DFT results

Compound & Symmetry & Theory & Remark & Result & expt. \\
\hline
LiMnN & Fddd & r2SCAN & - & maximum local moment m$_{max}$ 3.46 Bohr magnetons; μ_0M_s 0.00 T; energetic preference for ferromagnetism over the lowest-lying alternative ordering -853.6 meV per magnetic atom & - \\
CsFeO2 & Ima2 & r2SCAN & - & maximum local moment m$_{max}$ 3.48 Bohr magnetons; μ_0M_s 0.00 T; energetic preference for ferromagnetism over the lowest-lying alternative ordering -492 meV per magnetic atom & CsFeO2 (Pbca): ordered moment = 3.9 μB (for Fe, neutron powder diffraction) \\
BaMn(BO$_3$)$_2$ & R$\bar{3}$ & r2SCAN & - & maximum local moment m$_{max}$ 2.53 Bohr magnetons; μ_0M_s 0.00 T; energetic preference for ferromagnetism over the lowest-lying alternative ordering -1 meV per magnetic atom & - \\
KCrSe$_2$ & R$\bar{3}$m & PBE & - & maximum local moment m$_{max}$ 2.92 Bohr magnetons; μ_0M_s 0.37 T; energetic preference for ferromagnetism over the lowest-lying alternative ordering 0.0 meV per magnetic atom & saturation moment per atom = 0.6825 μB (in a saturating field, 2 K, vibrating-sample magnetometry) \\
MnRh & Pm$\bar{3}$m & r²SCAN+rVV10 & - & maximum local moment m$_{max}$ 3.67 Bohr magnetons; μ_0M_s 1.77 T; unsigned degree of spin polarisation at E$_F$ 70 %; energetic preference for ferromagnetism over the lowest-lying alternative ordering 5 meV per magnetic atom & MnRh (tetragonal CuAu (L1_0) type, P4/mmm): ordered moment = 2.3 μB (for Mn, 77 K, neutron diffraction) \\
SmCrC$_2$ & Amm2 & r2SCAN & 4f moments left out & maximum local moment m$_{max}$ 2.13 Bohr magnetons; μ_0M_s 0.00 T; unsigned degree of spin polarisation at E$_F$ 0.0 %; energetic preference for ferromagnetism over the lowest-lying alternative ordering -81.1 meV per magnetic atom & - \\
EuDy$_2$S$_4$ & Pnma & r2SCAN & 4f moments left out & maximum local moment m$_{max}$ 6.82 Bohr magnetons; μ_0M_s 0.00 T; energetic preference for ferromagnetism over the lowest-lying alternative ordering -1 meV per magnetic atom & - \\
cubic BaOsO$_3$ & - & r2SCAN & - & maximum local moment m$_{max}$ 0.88 Bohr magnetons; μ_0M_s 0.33 T; unsigned degree of spin polarisation at E$_F$ 28 % & - \\
CrSbO4 & P21/c & r²SCAN+U & - & maximum local moment m$_{max}$ 2.43 Bohr magnetons; μ_0M_s 0.00 T; energetic preference for ferromagnetism over the lowest-lying alternative ordering -9 meV per magnetic atom & - \\
Tl4Mg2FeCl11 & Amm2 & r²SCAN+U+rVV10 & - & maximum local moment m$_{max}$ 3.89 Bohr magnetons; μ_0M_s 0.00 T; energetic preference for ferromagnetism over the lowest-lying alternative ordering -182.3 meV per magnetic atom & - \\
Ag$_5$Fe$_3$Ga$_2$S$_{10}$ & Pm & r2SCAN & - & maximum local moment m$_{max}$ 3.45 Bohr magnetons; μ_0M_s 0.00 T; energetic preference for ferromagnetism over the lowest-lying alternative ordering -378 meV per magnetic atom & - \\
TaMoTe2Se2 & P-6m2 & r²SCAN+rVV10 & - & maximum local moment m$_{max}$ 0.38 Bohr magnetons; μ_0M_s 0.06 T; unsigned degree of spin polarisation at E$_F$ 38 %; energetic preference for ferromagnetism over the lowest-lying alternative ordering 0.0 meV per magnetic atom & - \\